Formula & Symmetry & System & observed & Method & Remark & Result \\
\hline
ordered Hg$_{0.5}$Zn$_{0.5}$S & P3m1, No. 156 & -3% uniaxial strain along [11-20] & - & HSE06@PBE & - & computed direct band gap 1.361 eV \\
SrPbHf$_{2}$O$_{6}$ & Amm2, No. 38 & -2.4% uniaxial strain along [010] & - & PET-OMat-S+D3(BJ) (machine-learned potential) & - & strain energy per atom 6.303 meV atom⁻¹; longitudinal stress in uniaxial tension (+) or compression (−) -6.051 GPa \\
CdHgAsCl & R3m, No. 160 & - & - & PET-MAD-S 1.6 (machine-learned potential) & - & mean atomic volume 30.1 Å3/atom \\
ScPdC$_{2}$ & P4/nmm, No. 129 & - & - & PET-OMat-S (machine-learned potential) & - & softest optical mode frequency at q = 0 (negative if unstable) -122.9 cm-1 \\
cobalt dichloride & - & nanosheet, +1.5% uniaxial strain along a shortest lattice vector, other dimensions held & - & PW91 & without LO-TO splitting & ω$_{max}$(Γ) 248 cm-1 \\
Co3Pd2Ni2 & R3m & - & - & DFT (r2SCAN) & - & total magnetic moment per atom 1.14 μB/atom \\
Sc2InGa3N6 & Cm & - & - & PBE0+D3(BJ) & - & computed direct band gap 3.049 eV \\
ordered Zn$_{2}$Sn$_{0.5}$Si$_{0.5}$O$_{4}$ & F-43m, No. 216 & +3.6% shear strain between [110] and [001] & - & revTPSS & doubtful: the differences between the cells may be largely numerical noise or rounding & electron effective mass m* 0.23 m₀ \\
Hf$_{3}$Si$_{3}$N$_{8}$ & R3, No. 146 & - & - & PET-OMat-S (machine-learned potential) & - & modulus of rigidity (Hill average) 78.08 GPa; Young's modulus (Voigt–Reuss–Hill average) 201.8 GPa; c$_{11}$ 232.5 GPa; c$_{12}$ 98.46 GPa; c$_{13}$ 114.8 GPa; c$_{33}$ 379.6 GPa \\
CuBiSCl2 & Cmcm & +2% uniaxial strain along [100] & unstrained CuBiSCl2 (Cmcm): band gap = 1.44 eV (polycrystal, optical transmission) & PBE+D3(BJ) & - & computed direct band gap 0.558 eV \\
Ge3Si3N8 & Pm & -0.75% biaxial strain in the (100) plane & - & DFT (PBEsol) & - & longest Ge–neighbour distance in the first coordination sphere 1.864 angstrom; (100) out-of-plane strain 0.595 % \\
BaTiO$_{2}$S & Pmm2, No. 25 & -2.4% biaxial strain in the (010) plane, other dimensions held & - & MACE-MPA-0+D3(BJ) (machine-learned potential) & - & softest optical mode frequency at q = 0 (negative if unstable) -59.23 cm-1 \\
lead dihydride & Pnma, No. 62 & - & - & HSE06@PBE & - & computed VBM–CBM gap 1.38 eV \\
VSnS$_{4}$ & Cmmm, No. 65 & at 3 GPa & - & SCAN & - & total magnetic moment per atom 0.18 μB/atom \\
ordered BaZr$_{0.5}$Ti$_{0.5}$O$_{3}$ & P4/mmm, No. 123 & - & - & revPBE & doubtful & directional harmonic mean hole mass ⟨1/m$_{h}$*⟩⁻¹ 1.299 m₀ \\
VNb$_{5}$N$_{6}$ & P-6m2, No. 187 & +2% biaxial strain in the (11-20) plane, other dimensions held & - & WC & - & density of states N(E) averaged over approximately E$_{F}$ ± 0.4 eV 0.287 states/eV per atom \\
Y$_{2}$AlSi$_{2}$ & Immm, No. 71 & +4.5% uniaxial strain along [010], other dimensions held & - & DFT (r2SCAN) & - & density of states N(E) averaged over approximately E$_{F}$ ± 0.2 eV 0.460 states/eV per atom; strain energy per atom 13.90 meV atom⁻¹; longitudinal stress in uniaxial tension (+) or compression (−) 5.168 GPa \\
Sn$_{3}$S$_{2}$Se & P-3m1, No. 164 & +0.5% uniaxial strain along [11-20] & - & PET-MAD-S 1.6 (machine-learned potential) & - & mean atomic volume 25.6 Å3/atom \\
wurtzite aluminum arsenide & - & - & AlAs (F-43m): shear modulus = 42.4 GPa, Young's modulus = 116 GPa, Poisson's ratio = 0.27, Knoop hardness = 5 GPa & DFT (PBEsol) & - & modulus of rigidity (Hill average) 37.84 GPa; Young's modulus (Voigt–Reuss–Hill average) 96.64 GPa; ΔE (vs. Pa-3 phase) -117.6 meV atom⁻¹; isotropic Poisson ratio (VRH) 0.277; Vickers hardness predicted by an empirical model 5.713 GPa \\
InBiSeTe2 & R3m & - & - & rVV10 & - & ΔH$_{f}$ -0.29 eV per atom \\
ScCu2GaO4 & C2/m & - & - & DFT (PBEsol) & - & computed direct band gap 1.392 eV \\
Ga$_{3}$AlN$_{3}$Sb & P3m1, No. 156 & - & - & DFT (r2SCAN) & - & density of states N(E) averaged over approximately E$_{F}$ ± 0.2 eV 0.137 states/eV per atom \\
elemental silver & - & - & shear modulus = 27 GPa, Young's modulus = 75.8 GPa (298 K), C11 = 124 GPa (single crystal, 300 K), C12 = 93.7 GPa (single crystal, 298 K) & DFT (r2SCAN) & - & density of states N(E) averaged over approximately E$_{F}$ ± 0.2 eV 0.258 states/eV per atom; mean Fermi speed 14.71 10⁵ m/s; modulus of rigidity (Hill average) 29.97 GPa; Young's modulus (Voigt–Reuss–Hill average) 82.07 GPa; c$_{11}$ 125.9 GPa; c$_{12}$ 94.15 GPa \\
ScMnCo & Amm2 & +2% biaxial strain in the (100) plane & - & MACE-MPA-0 (machine-learned potential) & - & strain energy per atom 7.979 meV atom⁻¹; mean in-plane stress (negative in compression) 4.331 GPa \\
NbWTaSi$_{6}$ & I4mm, No. 107 & - & - & PET-OMat-S (machine-learned potential) & - & incompressibility 183 GPa \\
LaInTe3 & P3m1 & - & - & PBE+D3(BJ) & - & computed VBM–CBM gap 0.67 eV \\
TiNbCSi & R3m, No. 160 & - & - & SevenNet-l3i5 (machine-learned potential) & - & ΔH$_{f}$ -0.73 eV per atom \\
ordered Hf$_{0.125}$Ti$_{0.875}$Si & Pm, No. 6 & - & - & PET-MAD-S 1.6 (machine-learned potential) & - & softest optical mode frequency at q = 0 (negative if unstable) 89.99 cm-1 \\
SrBaHf2O6 & P4/mmm & - & - & DFT (PBE) & doubtful: it includes the strain energy of another functional's geometry & ΔH$_{f}$ -3.31 eV per atom \\
ordered W$_{0.75}$Mo$_{0.25}$Se$_{2}$ & Pmm2, No. 25 & -1% biaxial strain in the (010) plane & - & GFN1-xTB (tight binding) & - & mean atomic volume 18.7 Å3/atom \\
TaVO$_{5}$ & C2/m, No. 12 & - & - & DFT (PBE) & - & ΔH$_{f}$ -2.50 eV per atom \\
InAlO3 & - & sheet & - & DFT (PBEsol) & doubtful & electron affinity 7.24 eV \\